formula; space group; system; theory; calculated VBM–CBM gap [eV]; measured
PdBa2O3; #71; -; WC; 0.00; -
SnHfGe2O8; #8; -; PBEsol0; 4.49; -
lanthanum aluminum oxide; #156; fixed LaScO3 cell; GW (G₀W₀@PBE); 2.90; unstrained LaAlO3 (rhombohedral perovskite, R-3c): band gap 5.5 eV (single crystal, 300 K, VUV optical absorption)
ordered Nb0.25Ta0.75P; #6; uniaxially strained by +1.2% along [100]; DFT (LDA); 0.00; -